formula	symmetry	case	experiment	functional	result
awaruite (FeNi$_3$)	-	-	a = 3.55 Å (cP4)	DFT-r2SCAN	cell parameter a 3.514 Å; ρ 8.876 g cm⁻³; mean nearest-neighbor separation 2.485 Å; minimum distance from Ni to any other atom 2.485 Å
Hg2NBr	P63/mmc	-	a = 6.65, c = 11.19 Å (diffraction)	DFT-HSE06	cell parameter a 6.672 Å; length of lattice vector c 11.30 Å; ρ 7.551 g cm⁻³; mean nearest-neighbor separation 2.390 Å
hexagonal MnZr$_3$Sc$_3$Sb$_2$	No. 189	-	-	DFT-PBEsol	cell parameter a 7.699 Å; length of lattice vector c 3.702 Å; ρ 6.179 g cm⁻³; mean nearest-neighbor separation 2.824 Å; minimum first-shell distance around Mn 2.600 Å; longest Mn bond length in the first coordination shell 2.600 Å
GaTi$_2$N MAX phase	-	+1.6% [1$\bar{1}$00] uniaxial strain	unstrained GaTi2N (hexagonal, P63/mmc): a = 3.003 Å, density 5.75 g/cm³ (from lattice parameters)	DFT-r2SCAN	cell parameter a 3.031 Å; length of lattice vector c 13.19 Å; ρ 5.731 g cm⁻³; mean nearest-neighbor separation 2.252 Å; minimum first-shell distance around Ti 2.080 Å; longest Ti bond length in the first coordination shell 2.098 Å
triclinic C$_{18}$H$_{14}$O$_2$Se$_2$	No. 2	-	-	r2SCAN+D3(BJ)	cell parameter a 3.859 Å; unit-cell parameter b 10.03 Å; length of lattice vector c 10.79 Å; ρ 1.826 g cm⁻³; mean nearest-neighbor separation 1.174 Å; minimum first-shell distance around C 1.083 Å
tetragonal Hf$_5$Te$_4$	No. 87	under biaxial strain of -0.5% in the (001) plane	-	DFT-r2SCAN	cell parameter a 10.65 Å; length of lattice vector c 3.807 Å; ρ 10.79 g cm⁻³; mean nearest-neighbor separation 2.921 Å; minimum first-shell distance around Te 2.901 Å; longest Te bond length in the first coordination shell 3.078 Å
wurtzite MgTe	P63mc	-4.5% uniaxial strain along [11-20]	unstrained MgTe (P63mc): a = 4.54, c = 7.395 Å; unstrained MgTe (β, wurtzite, P63mc): density 3.81 g/cm³	DFT-HSE06	cell parameter a 4.586 Å; length of lattice vector c 7.513 Å; ρ 3.813 g cm⁻³; mean nearest-neighbor separation 2.772 Å; minimum first-shell distance around Te 2.772 Å; longest Te bond length in the first coordination shell 2.795 Å
orthorhombic In$_2$Co	No. 70	-	a = 5.3, b = 9.405, c = 17.858 Å (295 K, X-ray diffraction, on the paper's own axes), density 8.68 g/cm³ (CuMg2 type)	DFT-PBEsol	cell parameter a 5.149 Å; unit-cell parameter b 9.378 Å; length of lattice vector c 17.57 Å; ρ 9.036 g cm⁻³; mean nearest-neighbor separation 2.646 Å
AuAsSe	P21/m	at 1.5 GPa	-	DFT-r2SCAN	cell parameter a 3.972 Å; unit-cell parameter b 3.735 Å; length of lattice vector c 8.229 Å; ρ 9.557 g cm⁻³; mean nearest-neighbor separation 2.542 Å; volumetric change -2.523 %
monoclinic Ga$_4$AuAgPt$_2$	No. 6	under biaxial strain of +2% in the (010) plane	-	DFT-r2SCAN	cell parameter a 5.977 Å; unit-cell parameter b 3.406 Å; length of lattice vector c 6.632 Å; ρ 11.98 g cm⁻³; mean nearest-neighbor separation 2.543 Å; minimum first-shell distance around Pt 2.487 Å
monoclinic TiZrHf$_2$O$_8$	No. 6	-	-	DFT-PBEsol	cell parameter a 6.329 Å; unit-cell parameter b 3.936 Å; length of lattice vector c 9.433 Å; ρ 4.410 g cm⁻³; mean nearest-neighbor separation 1.931 Å; lattice angle β of the conventional cell 90.00 °
monoclinic VMgF$_6$	No. 12	under biaxial strain of -2% in the (100) plane	-	DFT-r2SCAN	cell parameter a 17.18 Å; unit-cell parameter b 5.338 Å; length of lattice vector c 7.348 Å; ρ 3.091 g cm⁻³; mean nearest-neighbor separation 1.820 Å; minimum first-shell distance around F 1.758 Å